DFT results

formula  space group  case  functional  result  experiment
CrBr3 (chromium tribromide)  R-3  -  DFT-LDA  maximum local spin moment 2.748 Bohr magnetons  ordered moment = 2.74 μB (for Cr, extrapolated to 0 K, by neutron diffraction, on a powder)
Ca2Fe3O5  C2/m  -  r2SCAN meta-GGA  maximum local spin moment 3.540 Bohr magnetons  -
HfVSe4  R-3m  -  DFT (PBEsol)  maximum local spin moment 1.748 Bohr magnetons  -
Mn2Nb2O7  Fd-3m  -  r2SCAN meta-GGA  maximum local spin moment 4.600 Bohr magnetons  -
CrFeCo4Ge2  R-3m  under biaxial strain of +1% in the (0001) plane  DFT (PBEsol)  maximum local spin moment 2.841 Bohr magnetons; ΔE vs. the undeformed cell 2.929 meV per atom; avg. in-plane stress (+ = tension) 4.368 GPa  -
ScInV2O8  P-3m1  -  PBE+U  maximum local spin moment 0.000 Bohr magnetons  -
LiNiBO3 (lithium nickel borate)  Cc  -  PBE+U  maximum local spin moment 1.800 Bohr magnetons  -
Li2Mn3GaO8  R-3m  -  HSE06 hybrid DFT  maximum local spin moment 2.642 Bohr magnetons  -
Ca2Ti2MnO8  C2/m  under biaxial strain of +2% in the (001) plane  DFT-LDA  maximum local spin moment 2.871 Bohr magnetons  -
Ta3Fe3C  Fd-3m  -  DFT (PBE)  maximum local spin moment 2.030 Bohr magnetons  -
1T-Li2MnO2  -  -  HSE03  maximum local spin moment 4.538 Bohr magnetons  -
TiVO4  Pmn2_1  sheared by +2.25% between the [001] and [100] axes  PBE+U  maximum local spin moment 1.000 Bohr magnetons  -
alpha-manganese telluride  P6_3/mmc  under biaxial strain of -3% in the (0001) plane  HSE06 hybrid DFT  maximum local spin moment 4.368 Bohr magnetons  unstrained MnTe (P63/mmc): ordered moment = 4.35 μB (single crystal, for Mn, single-crystal neutron diffraction at 90 K)
CdV2As2O10  Fdd2  -  PBE+U  maximum local spin moment 1.070 Bohr magnetons  -
Ni5Zn2B2As  P4/mbm  -  DFT (PBE)  maximum local spin moment 0.000 Bohr magnetons  -
eskolaite (chromium(III) oxide)  -  -  r2SCAN meta-GGA  maximum local spin moment 2.291 Bohr magnetons  ordered moment = 2.8 μB (for Cr, 4.2 K)
ZrCo4Ga4Al4  I4/mmm  -  DFT (PBE)  maximum local spin moment 0.000 Bohr magnetons  -
CoCl2 (cobalt(II) chloride)  -  2D sheet  DFT-LDA  maximum local spin moment 2.403 Bohr magnetons  -
TiV2NbO8  Cmmm  under biaxial strain of +2.4% in the (100) plane  HSE06 hybrid DFT  maximum local spin moment 1.185 Bohr magnetons  -
NiCO3 (nickel carbonate)  R-3c  +2% [11-20] uniaxial strain, lateral dimensions fixed  LDA+U  maximum local spin moment 1.718 Bohr magnetons  NiCO3 (R-3c): ordered moment = 1.9 μB (for Ni, at 4.5 K, by neutron diffraction, on a powder)
Li8Ca3Co4  Fm-3m  -  DFT (PBE)  maximum local spin moment 1.500 Bohr magnetons  -
BaCuNiF7  C2  -  r2SCAN meta-GGA  maximum local spin moment 1.670 Bohr magnetons  -
Ba2TiVS6  P-3m1  -2% biaxial strain in the (0001) plane  DFT (PBE)  maximum local spin moment 0.313 Bohr magnetons; ΔE vs. the undeformed cell 6.511 meV per atom; avg. in-plane stress (+ = tension) -2.318 GPa  -
CoVAsO6  Cc  -  DFT (PBEsol)  maximum local spin moment 2.394 Bohr magnetons  -